First-principles data

crystal; space group; system; method; remark; result; measured
ErNiC2; Amm2; -; PBEsol; -; "unit-cell edge length a 3.510 angstrom; lattice constant b 4.478 angstrom; c-axis length 5.943 angstrom; volumetric mass density 8.887 g cm⁻³; average nearest-neighbor distance ⟨dNN⟩ 1.812 angstrom; minimum distance between any two atoms 1.363 angstrom"; a = 3.516, b = 4.492, c = 6.014 Å (polycrystal, 295 K, powder XRD, on the paper's own axes)
Au2PdSn; I-4m2; Cd substituting for Pd, 1 in 8; vdW-DF2; doubtful: it includes the strain energy of another functional's geometry; ΔE_sub 0.19 eV; -
LaCdGa2Al4; P4/mmm, tetragonal; -; r2SCAN; -; average volume per atom 20.5 A^3/atom; -
Mo3MnAl2C2(11-20) surface; P3m1, trigonal; film 7.4 angstroms in thickness; HSE06; -; total magnetic moment per atom 0.37 μB per atom; -